DFT results

compound & symmetry & method & volume [Å³ per atom] & experimental value \\
\hline
Li3TlF6 & Pna21 & r2SCAN+rVV10 & 10.8 & - \\
AgCuO3 & Cc & r2SCAN meta-GGA & 11.2 & - \\
ScTiRu2 & P4/mmm & DFT (PBEsol) & 15.0 & - \\
ScAlCO & P-3m1 & r2SCAN+rVV10 & 11.6 & ScAlCO (R-3m): volume = 11.55 Å³/atom (293 K, diffraction) \\
La2Cu3Al5 & P4mm & r2SCAN meta-GGA & 19.1 & - \\
HgIn2Se2 & P-6m2 & r2SCAN meta-GGA & 32.4 & - \\
HfTiO & Cmmm & r2SCAN meta-GGA & 13.8 & - \\
InAsSe & Pnma & r2SCAN+rVV10 & 26.8 & - \\
Sr2Dy2CuAuTe6 & P21/m & r2SCAN+rVV10 & 29.7 & - \\
Tl4Te2SeS & Pmc21 & r2SCAN+rVV10 & 30.3 & - \\
Os2TaGa & Fm-3m & r2SCAN+rVV10 & 14.8 & - \\
θ-CuGa2 & - & r2SCAN meta-GGA & 15.2 & volume = 15.59 Å³/atom (diffraction) \\
CuCdBS3 & Cc & r2SCAN+rVV10 & 17.4 & - \\
VMo3N & P4/nmm & r2SCAN meta-GGA & 13.2 & - \\
In3O3N & R-3m & r2SCAN meta-GGA & 13.7 & - \\
TaBe2 & Fd-3m & DFT (PBEsol) & 11.3 & - \\
TiNb3V7Mo & P3m1 & r2SCAN meta-GGA & 15.2 & - \\
Cd2SeS & Pmc21 & r2SCAN meta-GGA & 27.1 & - \\
Cu2PdTe3 & P63/mmc & r2SCAN meta-GGA & 21.0 & - \\
Sc2ZnB6 & Cmmm & r2SCAN meta-GGA & 9.7 & - \\
KMgBO3 & P213 & r2SCAN+rVV10 & 13.0 & volume = 13.30 Å³/atom (295 K, diffraction) \\
Ga2CN & P-4m2 & r2SCAN meta-GGA & 11.9 & - \\
Cu4TiTeSe3 & R3m & r2SCANh & 20.7 & - \\
Cu2TiTe3 & C222 & r2SCAN+rVV10 & 25.9 & Cu2TiTe3 (C2/m): volume = 22.98 Å³/atom (diffraction) \\